{"formula": "wurtzite ZnO doped with 16.7% Sr on the cation sites", "case": "σ = 0, single SQS configuration, Zn40Sr8O48", "xc": "r2SCAN+rVV10", "remark": "not checked against measurements", "lattice parameter a [Å]": 3.343, "c-axis lattice constant [Å]": 5.294}
{"formula": "HfNi2Si2", "sg": "I4/mmm, #139", "xc": "RPBE", "lattice parameter a [Å]": 3.7801, "c lattice constant [Å]": 9.7661}
{"formula": "AlN in the flat-layer P6_3/mmc-type hexagonal structure (planarity imposed), with Ca on 8.33% and Hf on 8.33% of cation sites", "case": "σ = 0, single SQS configuration, Al40Ca4Hf4N48", "xc": "r2SCAN", "remark": "not checked against measurements", "lattice parameter a [Å]": 3.383, "c-axis lattice constant [Å]": 4.298}
{"formula": "TiO2 (structure type: anatase)", "case": "(101) film, -2% epitaxial strain, C2/m phase, ideal anatase axes", "xc": "LDA", "remark": "not checked against measurements", "lattice parameter a [Å]": 3.783, "unit-cell dimension b [Å]": 3.667, "c lattice parameter [Å]": 9.382, "formula unit volume Vfu [Å3]": 32.52, "maximum absolute deviation of the lattice angles α, β, γ from 90° [degrees]": 2.4}
{"formula": "wurtzite Al0.75Sc0.25N doped with 8.33% B on the cation sites", "case": "(0001) film, +2% epitaxial strain, one Al32Sc12B4N48 SQS supercell", "xc": "LDA", "remark": "not checked against measurements", "lattice parameter a [Å]": 3.250, "c-axis lattice constant [Å]": 4.781}
{"formula": "perovskite CdHfO3", "case": "stress-free, space group R3c, pseudocubic axes a ≤ b ≤ c", "xc": "r2SCAN+rVV10", "lattice parameter a [Å]": 3.986, "unit-cell dimension b [Å]": 3.986, "c lattice parameter [Å]": 3.986, "formula unit volume Vfu [Å3]": 63.22}
{"formula": "nickel monosilicide (NiSi)", "sg": "Pnma, #62", "case": "MnP-type, b < a < c", "xc": "PBEsol", "lattice parameter a [Å]": 5.105, "unit cell dimension b [Å]": 3.361, "c lattice constant [Å]": 5.513, "expt.": "a = 5.15, b = 3.35, c = 5.6 Å (powder, X-ray diffraction, on the paper's own axes)"}
{"formula": "zinc and zirconium co-doped GaN, rocksalt phase, at 12.5% and 12.5% of the cation sites, respectively", "case": "σ = 0, single SQS configuration, Ga36Zn6Zr6N48", "xc": "r2SCAN+rVV10", "remark": "not checked against measurements", "lattice parameter a [Å]": 4.289}
{"formula": "zinc blende Al0.83Sc0.17N with Lu on 2.08% of the cation sites", "case": "stress-free, one quasi-random Al39Sc8LuN48 cell", "xc": "r2SCAN", "remark": "not checked against measurements", "lattice parameter a [Å]": 4.469}
{"formula": "Al0.67Sc0.33N:B (4.17 cat%), layered hexagonal structure with the layers fixed flat", "case": "σ = 0, single SQS configuration, Al30Sc16B2N48", "xc": "r2SCAN", "remark": "not checked against measurements", "lattice parameter a [Å]": 3.405, "c-axis lattice constant [Å]": 4.351}
{"formula": "zinc blende Al0.67Sc0.33N with compensating vacancies on 2.08% of the cation sites and compensating vacancies on 2.08% of the N sites", "case": "stress-free, one quasi-random Al31Sc16N47 cell", "xc": "LDA", "lattice parameter a [Å]": 4.502}
{"formula": "GaN:B (12.5 cat%), layered hexagonal structure with the layers fixed flat", "case": "σ = 0, single SQS configuration, Ga42B6N48", "xc": "r2SCAN+rVV10", "remark": "not checked against measurements", "lattice parameter a [Å]": 3.163, "c-axis lattice constant [Å]": 5.062}
{"formula": "wurtzite GaN with Y on 25% of the cation sites", "case": "stress-free, one quasi-random Ga36Y12N48 cell", "xc": "r2SCAN", "remark": "not checked against measurements", "lattice parameter a [Å]": 3.348, "c-axis lattice constant [Å]": 5.282}
{"formula": "8-formula-unit SrTiO3 perovskite supercell with 4 Sn substituted for Ti", "case": "one quasirandom arrangement, vanishing stress tensor, sp. gr. P1, pseudocubic directions labeled so that a ≤ b ≤ c", "xc": "LDA", "remark": "not checked against measurements", "lattice parameter a [Å]": 3.909, "unit-cell dimension b [Å]": 3.941, "c lattice parameter [Å]": 3.942, "formula unit volume Vfu [Å3]": 60.73, "average bond angle at the anions bridging octahedra [degrees]": 163.1, "maximum absolute deviation of the lattice angles α, β, γ from 90° [degrees]": 0.3}
{"formula": "anatase-phase TiO2 in which 2 Sc and 1 Mo replace Ti atoms in a cell of 8 formula units", "case": "minimum-energy configuration among those tried, stress σ = 0, SG Cm, ideal anatase axes a ≤ b", "xc": "r2SCAN+rVV10", "remark": "not checked against measurements", "lattice parameter a [Å]": 3.814, "unit-cell dimension b [Å]": 3.821, "c lattice parameter [Å]": 9.813, "formula unit volume Vfu [Å3]": 35.75, "maximum absolute deviation of the lattice angles α, β, γ from 90° [degrees]": 0.1}
{"formula": "perovskite CaTiO3 with 4 Y for Ca and 4 Al for Ti in 8 formula units", "case": "one quasi-random cell, stress-free, space group P1, pseudocubic axes a ≤ b ≤ c", "xc": "r2SCAN+rVV10", "remark": "not checked against measurements", "lattice parameter a [Å]": 3.734, "unit-cell dimension b [Å]": 3.763, "c lattice parameter [Å]": 3.764, "formula unit volume Vfu [Å3]": 52.87}
{"formula": "Hf3Cu4Si4", "sg": "Immm, #71", "case": "a is the shortest and c the longest lattice vector", "xc": "r2SCAN", "lattice parameter a [Å]": 3.894, "unit cell dimension b [Å]": 6.333, "c lattice constant [Å]": 12.938}
{"formula": "anatase (TiO2)_8 containing 1 substitutional Hf at Ti positions", "case": "(001)-oriented film under 0% biaxial strain, space group P-42m, axes of the ideal anatase cell with a ≤ b", "xc": "PBEsol", "remark": "not checked against measurements", "lattice parameter a [Å]": 3.795, "unit-cell dimension b [Å]": 3.795, "c lattice parameter [Å]": 9.704, "formula unit volume Vfu [Å3]": 34.93}
{"formula": "rutile TiO2–HfO2 with (001) superlattice ordering", "case": "3 and 1 cation planes in turn, stress-free, space group Imma, the ideal rutile cell's axes a ≤ b", "xc": "r2SCAN+rVV10", "remark": "not checked against measurements", "lattice parameter a [Å]": 4.653, "unit-cell dimension b [Å]": 4.653, "c lattice parameter [Å]": 3.028, "formula unit volume Vfu [Å3]": 32.77, "maximum absolute deviation of the lattice angles α, β, γ from 90° [degrees]": 1.1}
{"formula": "a (001) superlattice of perovskite SrTiO3 and SrHfO3", "case": "1 and 1 cation planes in turn, stress-free, space group Pc, pseudocubic axes a ≤ b", "xc": "LDA", "remark": "not checked against measurements; its symmetry isn't settled", "lattice parameter a [Å]": 3.942, "unit-cell dimension b [Å]": 3.942, "c lattice parameter [Å]": 3.965, "formula unit volume Vfu [Å3]": 61.59, "average bond angle at the anions bridging octahedra [degrees]": 163.0, "maximum absolute deviation of the lattice angles α, β, γ from 90° [degrees]": 0.1}
{"formula": "wurtzite GaN with B on 8.33% of the cation sites", "case": "stress-free, one quasi-random Ga44B4N48 cell", "xc": "PBEsol", "remark": "not checked against measurements", "lattice parameter a [Å]": 3.130, "c-axis lattice constant [Å]": 5.102}
{"formula": "zb-ZnO:Be with Be on 8.33% of cation sites", "case": "σ = 0, single SQS configuration, Zn44Be4O48", "xc": "LDA", "remark": "not checked against measurements", "lattice parameter a [Å]": 4.426}
{"formula": "GaN:Lu (4.17 cat%), layered hexagonal structure with the layers fixed flat", "case": "σ = 0, single SQS configuration, Ga46Lu2N48", "xc": "LDA", "remark": "not checked against measurements", "lattice parameter a [Å]": 3.305, "c-axis lattice constant [Å]": 4.658}
{"formula": "L21 Pd2ScAl", "xc": "RPBE", "remark": "the lattice has imaginary phonons at 295 K in one or more functionals", "lattice parameter a [Å]": 6.442}